First-principles data

Task: estimate the r2SCAN+D3(BJ) result for PtSeTe in #156.
Answer: near-Fermi-level density of states (DOS, window half-width ≈ 0.4 eV) 0.328 states/eV per atom

Q: What does HSE06 give for CaTi2In4 in I4/mmm?
A: The near-Fermi-level density of states (DOS, window half-width ≈ 0.4 eV) is 0.601 states/eV per atom, the G_H is 42.32 GPa, the modulus of elasticity (Hill average) is 106.9 GPa, the C11 is 118.0 GPa, the C12 is 63.20 GPa and the C13 is 45.92 GPa.

Task: estimate the PBEsol result for Ir3Co in #47.
Answer: near-Fermi-level density of states (DOS, window half-width ≈ 0.4 eV) 1.116 states/eV per atom, spin polarization near the Fermi level -6.22 % and maximum local spin moment 1.191 Bohr magnetons

Q: What does HSE06 give for Ni4PdAlGa2 in #123?
A: The near-Fermi-level density of states (DOS, window half-width ≈ 0.4 eV) is 0.276 states/eV per atom.

Q: What does SOGGA give for SrLa4Mg in #123?
A: The near-Fermi-level density of states (DOS, window half-width ≈ 0.4 eV) is 1.395 states/eV per atom.

Q: What does PBEsol give for AlSb in #63?
A: The near-Fermi-level density of states (DOS, window half-width ≈ 0.4 eV) is 0.309 states/eV per atom.

Q: What does r2SCAN+SOC give for a Nb dopant on a vanadium site (Nb_V) in VIr6Rh in #123 (1/4 substitution)?
A: The near-Fermi-level density of states (DOS, window half-width ≈ 0.4 eV) is 0.879 states/eV per atom.

Q: What does r2SCAN give for Mo4P3As5 in #8?
A: The near-Fermi-level density of states (DOS, window half-width ≈ 0.4 eV) is 0.317 states/eV per atom.

Task: estimate the LAK result for a neutral Pd vacancy (V_Pd) (next to 4 Al and 8 Pd) in Pd5Au2Al in #139 (cell size N_atoms = 32).
Answer: near-Fermi-level density of states (DOS, window half-width ≈ 0.4 eV) 0.563 states/eV per atom

Q: What does PBEsol give for a Pt dopant on a Cu site (Pt_Cu) in Ag5Cu in #164 (1/4 substitution)?
A: The near-Fermi-level density of states (DOS, window half-width ≈ 0.4 eV) is 0.269 states/eV per atom.

Q: What does vdW-DF give for Au7Ag3 in #12?
A: The near-Fermi-level density of states (DOS, window half-width ≈ 0.4 eV) is 0.253 states/eV per atom.

Task: estimate the MS1 result for Rh8Pt3 in #12.
Answer: near-Fermi-level density of states (DOS, window half-width ≈ 0.4 eV) 1.373 states/eV per atom

Q: What does HSE06 give for Ta3Nb2Mo2P7 in #156?
A: The near-Fermi-level density of states (DOS, window half-width ≈ 0.4 eV) is 0.268 states/eV per atom.

Q: What does PBEsol give for a Ge dopant on a Ga site (Ge_Ga) (site 2 of 3) in U3Ga5 in #65 (5% Ge substitution)?
A: The near-Fermi-level density of states (DOS, window half-width ≈ 0.4 eV) is 1.556 states/eV per atom.

Q: What does PBEsol give for a neutral Co vacancy (V_Co) in Co3AuSb12 in #148 (cell size N_atoms = 32)?
A: The near-Fermi-level density of states (DOS, window half-width ≈ 0.4 eV) is 0.398 states/eV per atom.

Task: estimate the MS2 result for ScNiSn in #216.
Answer: near-Fermi-level density of states (DOS, window half-width ≈ 0.4 eV) 0.896 states/eV per atom

Q: What does SG4 give for a neutral Ge vacancy (V_Ge) in Rh3Ge2 in #164 (cell size N_atoms = 30) (remark: doubtful)?
A: The near-Fermi-level density of states (DOS, window half-width ≈ 0.4 eV) is 0.472 states/eV per atom.

Task: estimate the PBEsol result for a neutral Nb vacancy (V_Nb) in TiNbGa6 in #123 (cell size N_atoms = 32).
Answer: near-Fermi-level density of states (DOS, window half-width ≈ 0.4 eV) 0.304 states/eV per atom

Task: estimate the HSE06 result for a neutral Zn vacancy (V_Zn) in Hf2ZnC in #166 (cell size N_atoms = 28).
Answer: near-Fermi-level density of states (DOS, window half-width ≈ 0.4 eV) 0.323 states/eV per atom

Q: What does r2SCAN+SOC give for an In dopant on a Mo site (In_Mo) in Mo2GaC MAX phase in #194 (1/16 substitution)?
A: The near-Fermi-level density of states (DOS, window half-width ≈ 0.4 eV) is 0.546 states/eV per atom.

Task: estimate the HSE06 result for gupeiite (Fe3Si).
Answer: near-Fermi-level density of states (DOS, window half-width ≈ 0.4 eV) 0.560 states/eV per atom, spin polarization near the Fermi level -59.04 % and maximum local spin moment 2.838 Bohr magnetons
Measurements on it find an ordered moment of 1.35 μB (DO3 ordered, for Fe, polarized neutron diffraction).

Q: What does HSE06 give for a neutral F vacancy (V_F) (site 1 of 2) in CsPd2F5 in #15 (cell size N_atoms = 32)?
A: The near-Fermi-level density of states (DOS, window half-width ≈ 0.4 eV) is 0.179 states/eV per atom.

Task: estimate the HISS result for Nb5Si3 in #69.
Answer: near-Fermi-level density of states (DOS, window half-width ≈ 0.4 eV) 0.298 states/eV per atom

Task: estimate the SG4 result for a Bi dopant on a Ge site (Bi_Ge) (next to 2 Ge, 5 Hf and 4 Mo) in Hf5Mo5Ge6 in #150 (1/12 substitution) (remark: doubtful: the average over energy may be far from the value at the Fermi level itself, and can even change the other way).
Answer: near-Fermi-level density of states (DOS, window half-width ≈ 0.4 eV) 0.682 states/eV per atom